Simulation summary

1. Si$_6$Ge$_5$Sn (Pm), substitutional Al impurity at the Si site (site 4 of 6), 1 of 24 replaced: PBEsol calculated largest energy gap near the Fermi level 0.265 eV, calculated energy gap between occupied and unoccupied states 0.000 eV
2. PH$_4$Br (P4/nmm): SCAN+rVV10 calculated largest energy gap near the Fermi level 4.594 eV, calculated energy gap between occupied and unoccupied states 4.594 eV
3. InGa$_2$AsSb$_2$ (Imm2), substitutional Si impurity at the As site, doped with 11.1% silicon: r2SCAN calculated largest energy gap near the Fermi level 0.287 eV, calculated energy gap between occupied and unoccupied states 0.000 eV
4. RaWF$_6$ (R$\bar{3}$m), neutral Li interstitial, 24 atoms per supercell: HSE06 calculated largest energy gap near the Fermi level 5.558 eV, calculated energy gap between occupied and unoccupied states 0.000 eV
5. Na$_2$FeBr$_4$ (Cmmm): HSE06 (remark: doubtful) calculated largest energy gap near the Fermi level 3.910 eV, calculated energy gap between occupied and unoccupied states 3.910 eV
6. Ga$_8$PAs$_7$ (Cm), substitutional Zn impurity at the Ga site (site 2 of 8), 1 of 16 replaced: HSE06 calculated largest energy gap near the Fermi level 1.272 eV, calculated energy gap between occupied and unoccupied states 0.000 eV
7. Ba$_2$In$_2$O$_5$ (C2/m), substitutional Ga impurity at the In site, 1 of 8 replaced: GW (G0W0 from PBEsol) calculated largest energy gap near the Fermi level 3.054 eV, calculated energy gap between occupied and unoccupied states 3.054 eV; vs experiment: Ba2In2O5 (Ima2): optical gap 2.94 eV (at an unstated temperature, by diffuse reflectance spectroscopy, on a polycrystal)
8. ScAl$_4$N$_5$ (Cm), substitutional Si impurity at the N site (site 4 of 5), 1 of 15 replaced: HSE06 (remark: doubtful) calculated largest energy gap near the Fermi level 1.209 eV; vs experiment: Al0.8Sc0.2N (alloy, P63mc): band gap 5.0 eV (film, absorption edge from spectroscopic ellipsometry)
9. CdZnSSe (P$\bar{4}$m2), substitutional Cu impurity at the Zn site (next to 4 S), 1 of 8 replaced: HSE06 calculated largest energy gap near the Fermi level 1.151 eV, calculated energy gap between occupied and unoccupied states 0.689 eV, total magnetization of the cell 1 μ_B, largest single-site spin moment (m$_{max}$) 0.527 μ_B; vs experiment: Cd0.5Zn0.5S0.5Se0.5 (wurtzite, P63mc): band gap 2.45 eV (film, 300 K, optical transmission)
10. Be2HgZn3Te6 (Cm): HLE16 calculated largest energy gap near the Fermi level 1.689 eV, calculated energy gap between occupied and unoccupied states 1.689 eV
11. wolframite InTaO$_4$, substitutional Pt impurity at the In site, doped with 25% platinum: HISS calculated largest energy gap near the Fermi level 2.379 eV, calculated energy gap between occupied and unoccupied states 2.379 eV, total magnetization of the cell 1 μ_B, largest single-site spin moment (m$_{max}$) 0.634 μ_B
12. BaBr$_2$ (P31m), neutral Br vacancy (11-fold site), 27 atoms per supercell: HSE06 calculated largest energy gap near the Fermi level 4.074 eV, calculated energy gap between occupied and unoccupied states 0.489 eV, total magnetization of the cell 1 μ_B, largest single-site spin moment (m$_{max}$) 0.015 μ_B
13. ZrO2 (P42/nmc), Au substituting for Zr, 1 in 16: HSE06 calculated largest energy gap near the Fermi level 1.920 eV, calculated energy gap between occupied and unoccupied states 1.920 eV, total magnetization of the cell 1 μ_B, largest single-site spin moment (m$_{max}$) 0.373 μ_B; vs experiment: undoped ZrO2 (tetragonal, P42/nmc): band gap 5.8 eV
14. Cd2SPo (I-42d), Se substituting for Po, 1 in 8: HSE06 calculated largest energy gap near the Fermi level 0.842 eV, calculated energy gap between occupied and unoccupied states 0.842 eV
15. cotunnite-type CaF$_2$, substitutional Pb impurity at the Ca site, 1 of 8 replaced: HSE06 calculated largest energy gap near the Fermi level 7.420 eV, calculated energy gap between occupied and unoccupied states 7.420 eV; vs experiment: undoped CaF2 (Fm-3m): band gap 12.0 eV (298 K)
16. ilmenite-type ZnGeO$_3$ (R$\bar{3}$), substitutional Te impurity at the Zn site, 1 of 8 replaced: r2SCAN (remark: doubtful: two programs disagree under PBEsol) calculated largest energy gap near the Fermi level 1.951 eV
17. GaGeO$_3$ (P$\bar{3}$1m): WC calculated largest energy gap near the Fermi level 2.307 eV, calculated energy gap between occupied and unoccupied states 2.307 eV
18. RbTlS (P3m1): MS-B86bl calculated largest energy gap near the Fermi level 1.774 eV, calculated energy gap between occupied and unoccupied states 1.774 eV
19. CdSnGe$_2$O$_7$ (Imma), substitutional Ag impurity at the Cd site, 1 of 4 replaced: BEEF-vdW (remark: doubtful: the cell's symmetry or starting geometry may have kept it from a lower structure) calculated largest energy gap near the Fermi level 0.389 eV, calculated energy gap between occupied and unoccupied states 0.389 eV
20. K$_2$AuSb (Cmcm): DD-r²SCANH calculated largest energy gap near the Fermi level 1.823 eV, calculated energy gap between occupied and unoccupied states 1.823 eV
21. CsNaTlBi (R3m), substitutional Sn impurity at the Bi site, 1 of 8 replaced: HSE06 calculated largest energy gap near the Fermi level 0.227 eV, calculated energy gap between occupied and unoccupied states 0.000 eV, total magnetization of the cell 1 μ_B, largest single-site spin moment (m$_{max}$) 0.287 μ_B
22. Sr3Ga3Si2SbO14 (P321): AM05 calculated largest energy gap near the Fermi level 3.749 eV, calculated energy gap between occupied and unoccupied states 3.749 eV
23. cubic CsCdCl$_3$ (Pm$\bar{3}$m), neutral interstitial Cs, 40 atoms per supercell: HSE06 calculated largest energy gap near the Fermi level 3.215 eV, calculated energy gap between occupied and unoccupied states 0.000 eV; vs experiment: undoped CsCdCl3 (P63/mmc): optical gap 4.75 eV (optical absorption)
24. Ag$_3$P$_{11}$ (Cm), substitutional Cd impurity at the Ag site (site 3 of 3), 1 of 6 replaced: EV93 calculated largest energy gap near the Fermi level 0.860 eV, calculated energy gap between occupied and unoccupied states 0.000 eV